Simulation summary

Within LDA, trigonal ordered In0.5Al0.5N (P3m1, no. 156) is found to have a volume of 12.6 Å³ per atom. Within r²SCAN, wurtzite CdO (P6_3mc, no. 186) is found to have a volume of 16.4 Å³ per atom. Experiment gives CdO (Fm-3m) a volume of 12.94 Å³/atom (diffraction). Ga2BiSe4 (P4/nnc) was studied in r²SCAN, where its volume equals 28.0 Å³ per atom. monoclinic SiO2 (C2, no. 5) ((001) in-plane biaxial strain of -1%) was studied in Tersoff (force field), where its volume equals 18.6 Å³ per atom. Experimentally, unstrained SiO2 (P3121) has a volume of 12.56 Å³/atom (diffraction). BaTaO3 (Pm-3m) (+3% biaxial strain in the (111) plane) was studied in PET-OMAD-S (machine-learned potential), where its volume equals 13.9 Å³ per atom. Within PBE, GaAl5PSb4As (Pm) is found to have a volume of 27.3 Å³ per atom. Within PBE+D3(BJ), 1T-TaSe2 (P-3m1, no. 164) ((0001) in-plane biaxial strain of -1.5%) is found to have a volume of 20.5 Å³ per atom. Experiment gives unstrained TaSe2 (P63/mmc) a volume of 21.75 Å³/atom (diffraction). Within PBEsol, monoclinic TiPdSi2 (P2_1/m, no. 11) (at a pressure of 3 GPa) is found to have a volume of 14.4 Å³ per atom. rhombohedral CoPd (R-3m, no. 166) was studied in MEAM (force field), where its volume equals 13.2 Å³ per atom. Hf2NCl (P-6m2) was studied in PET-OMat-S (machine-learned potential), where its volume equals 14.9 Å³ per atom. ScAlSi2O7 (C2) was studied in r²SCAN, where its volume equals 10.4 Å³ per atom. tetragonal SrFe4Pb2 (I4/mcm, no. 140) was studied in PBE, where its volume equals 20.1 Å³ per atom. MoSeTe (Pm) (+1.6% biaxial strain in the (001) plane) was studied in vdW-DF-C09, where its volume equals 23.5 Å³ per atom. Within PBEsol, orthorhombic ScGe2NbO6 (Amm2, no. 38) ((001) in-plane biaxial strain of -2%) is found to have a volume of 13.1 Å³ per atom. Within PBEsol, trigonal Ta2Nb3MoC6 (P3m1, no. 156) is found to have a volume of 10.8 Å³ per atom. Within r²SCAN, Ga2InP2Sb (P3m1) is found to have a volume of 24.8 Å³ per atom.